Simulation summary

Within WC, tetragonal Ga2TeS (No. 123) is found to have a formation energy of -0.3 eV per atom.
Within r²SCAN+rVV10, VPt2S6 (R-3) (spins ferromagnetic) is found to have a lattice parameter a of 6.050 Å, a c of 15.71 Å, a mass density of 6.335 g/cm³ and an average nearest-neighbor distance ⟨dNN⟩ of 2.390 Å.
Within rVV10, tetragonal AuBF5 (No. 85) (remark: doubtful: differences from other cells or methods may come from unequal k-meshes, smearings or other settings) is found to have a D(E) averaged from about 0.4 eV below to about 0.4 eV above EF of 0.198 states/eV per atom.
monoclinic B2SbAs (No. 8) was studied in HSE06 hybrid DFT, where its theoretical energy band gap equals 1.3 eV.
Within HSE06+D3(BJ), monoclinic O (oxygen) (No. 12) (at 1.5 GPa) is found to have a theoretical energy band gap of 1.9 eV.
Within r2SCAN meta-GGA, hexagonal Co4PtNi (No. 187) is found to have a bulk modulus of 227 GPa.
Within HSE06 hybrid DFT, AgCuS (Cmcm) (-1% biaxial strain in the (001) plane) is found to have a theoretical smallest direct gap of 0.781 eV. In experiments on unstrained AgCuS (room-temperature orthorhombic (beta), Cmc21), the band gap is 0.9 eV (optical diffuse reflectance).
Within HSE06 hybrid DFT, La2AgAuO4 (P-1) (+2% uniaxial strain along [010]) is found to have a lattice parameter a of 3.833 Å, a unit-cell parameter b of 4.528 Å, a c of 8.519 Å, a mass density of 7.274 g/cm³, an average nearest-neighbor distance ⟨dNN⟩ of 2.238 Å and a shortest O nearest-neighbour distance of 2.021 Å.
Within DFT (PBEsol), triclinic BeHgZn2Te2Se2 (No. 1) is found to have an effective mass of electrons of 0.09 m₀.
rhombohedral SrOsF6 (No. 166) (on the lattice of BaOsF6) was studied in DFT (PBEsol), where its average nearest-neighbor distance ⟨dNN⟩ equals 2.059 Å and its mean bond length between the Sr site and its 12 nearest neighbours equals 2.813 Å.
Within DFT (PBEsol), cubic Mg7Sn (No. 225) (+3% biaxial strain in the (001) plane) is found to have a cell volume per atom of 23 Å^3/atom.
Within r2SCAN meta-GGA, monoclinic Rh5Ge (No. 12) (+3% biaxial strain in the (001) plane, other dimensions held) is found to have a D(E) averaged from about 0.2 eV below to about 0.2 eV above EF of 1.239 states/eV per atom, a strain energy of 41.58 meV/atom and a mean in-plane stress σ∥ (positive = tensile) of 14.73 GPa.
Within PBEsol+DMFT, cubic Nd3FeSn (No. 221) (on the lattice of Sc3FeSn) (remark: 4f levels left out) is found to have a theoretical energy band gap of 0.0 eV.
Within r2SCAN meta-GGA, BaSrSnO4 (Cmcm) is found to have a formation energy of -2.6 eV per atom.
Within HSE06 hybrid DFT, monoclinic MgCdGe2As4 (No. 5) (I-4 order) is found to have a lattice parameter a of 8.449 Å, a unit-cell parameter b of 11.20 Å, a c of 5.975 Å, a mass density of 4.831 g/cm³ and an average nearest-neighbor distance ⟨dNN⟩ of 2.489 Å.
Within WC, monoclinic LuNiF5 (No. 15) is found to have a total magnetic moment per atom of 0.3 μB per atom.
Within DFT-LDA, Hf2OsIn (P4/mmm) is found to have a theoretical energy band gap of 0.0 eV.
tetragonal Na2CdSiSe4 (No. 121) was studied in WC, where its formation energy equals -0.7 eV per atom.
Within HSE06 hybrid DFT, rhombohedral Ga2AlB2P5 (No. 160) (+1% uniaxial strain along [0001]) is found to have a theoretical energy band gap of 1.4 eV.
Within MACE-MPA-0 (machine-learned potential), tetragonal Pb2HfNbO6 (No. 123) (remark: without LO-TO splitting) is found to have a highest phonon wavenumber at q = 0 (without LO–TO splitting) of 628 cm⁻¹.
trigonal Ac2SeTeCl2 (No. 164) was studied in HSE06 hybrid DFT, where its elastic stiffness c33 equals 47.66 GPa, its elastic stiffness c44 equals 21.83 GPa and its polycrystalline Poisson's ratio ν (Hill average) equals 0.422.
Within DFT-LDA, trigonal NaBa3Ta2O9 (No. 164) is found to have a D(E) averaged from about 0.4 eV below to about 0.4 eV above EF of 0.617 states/eV per atom.
Within HSE06+D3, C4H9N (P21/c) (+6.75% shear strain between [100] and [010]) (remark: doubtful: the cell may not be fully relaxed) is found to have an effective mass of electrons of 1.28 m₀.
Within rVV10, triclinic C20H16Br2 (No. 2) (+0.75% biaxial strain in the (001) plane) is found to have a theoretical energy band gap of 2.9 eV.